Within DFT-PBE, the (11-20) facet of hcp ruthenium metal (4.1 Å thick) is found to have a mean distance to the nearest neighbour of 2.484 Å, a distance between the film's outermost nuclei of 2.475 Å and a shortest distance between two atoms of 2.475 Å.
The neutral P vacancy (V_P) (site 2 of 7) in GaIn6P7 (space group R3m, no. 160) (pure-element reservoirs, 42-atom supercell) was studied in AM05 (remark: doubtful: it includes the strain energy of another functional's geometry), where its defect formation energy equals 2.35 eV.
Within DFT-PBE, the (11-20) surface of CdSiN2 (space group R3m) (9.4 Å film) is found to have an ionization energy of 4.98 eV.
YScAl2N4 (space group Cmmm, no. 65) was studied in HSE03 (remark: doubtful: it includes the strain energy of another functional's geometry), where its energy of mixing from YSc3N4 and YAl3N4 in the Cmmm structure equals 172.4 meV/atom.
Cl-site Se (Se_Cl) in ferric oxychloride (FeOCl) (space group P2/c, no. 13) (1 out of 12) was studied in rVV10, where its lattice constant a equals 3.403 Å, its lattice constant b equals 7.808 Å, its lattice constant c equals 4.957 Å, its mean distance from the doped site to its 2 nearest neighbours equals 2.337 Å and its change in volume per atom equals -0.082 %.
CoNiAl (space group P3m1, no. 156) was studied in DFT-PBEsol, where its energy of formation equals -0.14 eV/atom.
The (1 1 1) facet of L12 Zr3Al (10.0 Å thick) was studied in DFT (LDA), where its work function equals 4.36 eV.
Mg-site Zn (Zn_Mg) (next to 1 S and 3 Te) in Mg3S2Te (space group P3m1, no. 156) (1 out of 12) was studied in DFT (LDA) (remark: doubtful: it includes the strain energy of another functional's geometry), where its substitution energy equals 0.71 eV.
A neutral C interstitial (C_i) in SnSi7C8 (space group Pm, no. 6) (supercell of 32 atoms) was studied in PBE+D3 (remark: doubtful: the moment doesn't fit the electron count, so bands are partly filled on this k-mesh), where its computed gap between filled and empty levels equals 0.000 eV.
Within DFT-PBE, Rb2MgZnH6 (space group Fm-3m, no. 225) (remark: doubtful: it includes the strain energy of another functional's geometry) is found to have an energy of formation of -0.10 eV/atom.
The neutral Ga vacancy (V_Ga) (site 4 of 5) in Ga7AlAs8 (space group Cm, no. 8) (supercell of 32 atoms) was studied in DFT-PBE, where its mean outward shift of the defect site's first shell of neighbours equals -0.176 Å and its largest shift of a host atom equals 0.235 Å.
Experimentally, bulk MgF2 (P42/mnm) has an optical gap of 11.8 eV (single crystal, approximate one-photon absorption edge). The (1 0 1) facet of tetragonal magnesium fluoride (7.7 Å thick) was studied in DFT-PBE, where its computed band gap equals 5.89 eV.
Within DFT-PBE, the neutral N vacancy (V_N) in HfNbCN (space group R3m, no. 160) (supercell of 28 atoms) is found to have a density of states within about 0.4 eV of the Fermi level of 0.357 states/eV per atom.
Within GFN1-xTB (tight binding), B2AsN (space group P-4m2, no. 115) is found to have an elastic Debye temperature of 916.0 K.
Within DFT-PBE, the (0 1 0) facet of gudmundite (FeSbS) (5.8 Å thick) (remark: doubtful: it includes the strain energy of another functional's geometry) is found to have a surface energy of 0.85 J/m2.
In the lab, bulk GeS (Pnma) shows a smallest direct gap of 1.6 eV (single crystal, room-temperature absorption). Within HSE06@PBE, a free-standing 2D crystal of orthorhombic germanium monosulfide (layer count 3) is found to have a computed smallest direct gap of 1.989 eV.